Computed values

compound; symmetry; case; theory; mean atomic volume [Å3/atom]; experiment
WNiRu; P21/m; -; r2SCAN; 13; -
TiTaCr; C2/m; no spin; r2SCAN; 15; -
Bi3S5; P-1; -; r2SCAN+rVV10; 25; -
CuPtSe2; P2/m; -; r2SCAN+rVV10; 19; -
Mn13O16(PO4)2; F222; -; r2SCAN+U; 11; -
ScGa3N4; Pmn21; no spin; r2SCAN; 12; -
L12 MnNi3; Pm-3m; -; r2SCAN; 11; volume = 11.60 Å³/atom (diffraction)
Ga3Bi5; C2/m; no spin; r2SCAN+rVV10; 29; -
MgCO3·5H2O; P1; -; r2SCAN+rVV10; 8; -
CaYMn2O6; Pmc21; -; r2SCAN; 11; -
SrMgPF; P-3m1; -; r2SCAN; 21; -
ScCoGe; Pnma; -; r2SCAN; 15; -
YCrSbO6; P-31c; -; r2SCAN+U; 12; -
P2O5; P21/m; -; r2SCAN+rVV10; 12; P2O5 (Pnma): volume = 11.50 Å³/atom (233 K, diffraction)
Sn2BiF; P3m1; -; r2SCAN+rVV10; 30; -
Na2CaMn3Si6O18; P1; -; r2SCAN+U; 11; -
In2AsN; I-42d; -; r2SCAN+rVV10; 21; -
La2MgIn; F-43m; -; r2SCAN; 31; -
Ti2MnFeRuCu; P4/nmm; -; r2SCAN; 14; -
Ni3GeS5; R-3m; -; r2SCAN+rVV10; 16; -
Mn2Al9; Cmcm; -; r2SCAN; 15; -
In4AlN5; Cmc21; -; r2SCAN; 14; -
Ca3RuCu2; P-1; -; r2SCAN; 24; -
ScTa3; P4/mmm; -; r2SCAN; 20; -